Calculated properties

Calculations on CoPd (P6̄m2) with HSE12s yield a largest spin moment on one atom of 2.460 μB. Experimentally, CoPd (phase not stated) has an ordered moment of 1.97 μB (for Co, neutron diffraction).

Calculations on Na₂Li₂IrO₄ (C2/m) with mTASK yield a largest spin moment on one atom of 0.660 μB.

Calculations on CsVS₂O₈ (P3̄) with MGGAC yield a largest spin moment on one atom of 1.877 μB.

Calculations on the (001) surface of Gd2SCl4 (C2/c) (3.4 Å film) with DFT (r2SCAN) yield a largest spin moment on one atom of 6.973 μB.

With hybrid DFT (HSE06), we obtain for LaIrCoO₆ (P312) a largest spin moment on one atom of 1.343 μB.

Calculations on Cs₂MoOF₅(100) surface (I4mm) (film thickness 6.4 Å) with hybrid DFT (HSE06) yield a largest spin moment on one atom of 0.533 μB.

Calculations on LaCrF6 (Fm-3m) with r2SCAN+rVV10 yield a largest spin moment on one atom of 2.543 μB.

Calculations on erbium oxyselenide (P3̄m1) with HISS yield a largest spin moment on one atom of 2.971 μB.

Calculations on H₂MnSeO₅ (C2/c) with N12 (remark: not the ground state) yield a largest spin moment on one atom of 4.458 μB.

With BLYP, we obtain for SrNi₂F₆ (C2/m) a largest spin moment on one atom of 1.684 μB.

Calculations on Ni4ZnO5 (C2/m) with AK13 (remark: not the ground state) yield a largest spin moment on one atom of 1.677 μB.

With DFT-PBEsol, we obtain for RbFeS₂(001) surface (C2/c) (film thickness 7.2 Å) a largest spin moment on one atom of 2.150 μB, a density of states within about 0.2 eV of the Fermi level of 0.557 states/eV per atom and a spin polarisation near the Fermi level of -77.57 %.

Calculations on a Ru dopant on a Pd site in L12 FePd₃ (Pm3̄m) (substitution level 1/24) with DFT-PBEsol yield a largest spin moment on one atom of 3.307 μB.

With r2SCAN+D3(BJ), we obtain for BaRh2F12 (P-1) a largest spin moment on one atom of 1.056 μB.

With r2SCAN+rVV10, we obtain for a sheet of InSnCrF6 (P3) (1 layer) (remark: doubtful) a largest spin moment on one atom of 2.860 μB.

With r2SCAN+rVV10, we obtain for MnAuO₃ (P2₁/m) (remark: not the ground state) a largest spin moment on one atom of 3.374 μB.

Calculations on a N dopant on an O site (5-fold site) in Ca₆TiO₈ (Fm3̄m) (doped with 6.25% nitrogen) with DFT (r2SCAN) (remark: doubtful: two programs disagree under PBEsol) yield a largest spin moment on one atom of 0.509 μB.

With DFT-PBEsol, we obtain for Rb₂MnBr₄ (I4/mmm) a largest spin moment on one atom of 4.355 μB.

With r2SCAN+rVV10, we obtain for Cs₂Cu₃HfF₁₂ (R3̄m) (remark: not the ground state) a largest spin moment on one atom of 0.797 μB.

Calculations on MnAt₂ (C2/m) with DFT-PBEsol yield a largest spin moment on one atom of 4.732 μB.

Calculations on CuMnNiGeO₆ (R3) with hybrid DFT (HSE06) (remark: not the ground state) yield a largest spin moment on one atom of 2.960 μB.

With DFT-PBEsol, we obtain for Sr₂CuP₂O₈(001) surface (C2/m) (film thickness 18.8 Å) (remark: not the ground state) a largest spin moment on one atom of 0.623 μB.

With DFT (r2SCAN), we obtain for Re substituting for Zr in ZrO2 (Pca21) (1 in 8) (remark: doubtful: differences from other cells or methods may come from unequal k-meshes, smearings or other settings) a largest spin moment on one atom of 1.700 μB.

With vdW-DF-C09, we obtain for Cs₂IrPdO₆ (P3̄m1) (remark: not the ground state) a largest spin moment on one atom of 1.288 μB.

With optB88-vdW, we obtain for LaFe3B4O12 (R32) (remark: not the ground state) a largest spin moment on one atom of 4.091 μB.

Calculations on TaTi₂O₆(112̄0) surface (P3̄1m) (film thickness 5.0 Å) with PBEsol+SOC yield a largest spin moment on one atom of 0.410 μB and a largest orbital moment on one atom, in size of 0.010 μB.

Calculations on CdNiF4 (Cmmm) with N12-SX yield a largest spin moment on one atom of 1.798 μB.

Calculations on O substituting for P in Al5P2Sb3 (I-4m2) (1 in 10) with hybrid DFT (HSE06) (remark: doubtful: the result may have an error that comes from the set-up or the analysis) yield a largest spin moment on one atom of 0.109 μB.

Calculations on the (10-11) surface of BaFe2H6 (P6/mmm) (12.3 Å film) with HISS yield a largest spin moment on one atom of 2.986 μB.

Calculations on CuPbF₆ (P1̄) with PBEsol+U yield a largest spin moment on one atom of 0.794 μB.

Calculations on SrMnF₆ (R3̄m) with DFT (r2SCAN) yield a largest spin moment on one atom of 2.565 μB.

With PBEsol+SOC, we obtain for wolframite-type nickel(II) molybdate (remark: not the ground state) a largest spin moment on one atom of 1.489 μB and a largest orbital moment on one atom, in size of 0.147 μB. As measured, NiMoO4 (C2/m) has an ordered moment of 1.45 μB (for Ni, 1.5 K, neutron powder diffraction).